Calculated properties

LaAg₄Ga₂ intermetallic (Cmmm) | DFT (r2SCAN) | shear modulus: 31 GPa | Young's modulus: 83 GPa
Hf₂MoIn intermetallic (P4/mmm) | r²SCAN+rVV10 | shear modulus: 63 GPa | Young's modulus: 164 GPa
Hg₂GeSiAs₄ (I4̄) | r²SCAN+rVV10 | shear modulus: 33 GPa | Young's modulus: 84 GPa
TiTeS (P-3m1) | r²SCAN+rVV10 | shear modulus: 24 GPa | Young's modulus: 58 GPa
HfO2 (Pca21) | DFT (r2SCAN) | shear modulus: 119 GPa | Young's modulus: 302 GPa; vs measured: HfO2 (P21/c): shear modulus 109.2 GPa (powder, sonic resonance at room temperature); HfO2 (monoclinic, P21/c): Young's modulus 240 GPa (298 K)
Er₂FeGa₈ intermetallic (P4/mmm) | DFT (r2SCAN) | shear modulus: 54 GPa | Young's modulus: 132 GPa
Pt₂GaSi₂ (platinum gallium silicide) (P6₃/mmc) | DFT (r2SCAN) | shear modulus: 51 GPa | Young's modulus: 139 GPa
MoPt₃Si₄ (molybdenum platinum silicide) (Pnma) | DFT-PBEsol | shear modulus: 95 GPa | Young's modulus: 247 GPa
V3B2 (P4/mbm) | DFT (LDA) | shear modulus: 219 GPa | Young's modulus: 525 GPa
MgSn2O3 (Pnma) | DFT (r2SCAN) | shear modulus: 34 GPa | Young's modulus: 84 GPa
WMo₃ intermetallic (Fm3̄m) | DFT (r2SCAN) | shear modulus: 137 GPa | Young's modulus: 354 GPa
Li4As2O7 (P-1) | DFT (r2SCAN) | shear modulus: 30 GPa | Young's modulus: 75 GPa
InSnS₃ (indium tin sulfide) (P3̄1m) | r²SCAN+rVV10 | shear modulus: 11 GPa | Young's modulus: 29 GPa
K₂NiP₂ (potassium nickel phosphide) (Cmcm) | DFT (r2SCAN) | shear modulus: 16 GPa | Young's modulus: 40 GPa
Ca2MnFeO5 (Pnma) | r²SCAN+U | shear modulus: 59 GPa | Young's modulus: 155 GPa
LiBa3Mg (Cmcm) | DFT-PBEsol | shear modulus: 8 GPa | Young's modulus: 19 GPa
ScMoB₄ (scandium molybdenum boride) (Immm) | DFT-PBEsol | shear modulus: 233 GPa | Young's modulus: 540 GPa
Nd₇DySe₈ (neodymium dysprosium selenide) (Fm3̄m) | r²SCAN+rVV10 | shear modulus: 35 GPa | Young's modulus: 92 GPa
ZrTi₃As₄ (zirconium titanium arsenide) (P3m1) | DFT (r2SCAN) | shear modulus: 77 GPa | Young's modulus: 191 GPa
Pt₃Be₂Zn intermetallic (P4/mmm) | DFT (r2SCAN) | shear modulus: 92 GPa | Young's modulus: 241 GPa
BaPtGe3 (I4mm) | DFT (r2SCAN) | shear modulus: 46 GPa | Young's modulus: 116 GPa
Ag₂HgSiSeS₃ (Pmn2₁) | r²SCAN+rVV10 | shear modulus: 14 GPa | Young's modulus: 39 GPa
Sr₇Ti₆Ir₂MoO₂₄ (P1) | DFT (r2SCAN) | shear modulus: 85 GPa | Young's modulus: 216 GPa
Y₇In₃N₂ (yttrium indium nitride) (Cmmm) | r²SCAN+rVV10 | shear modulus: 54 GPa | Young's modulus: 132 GPa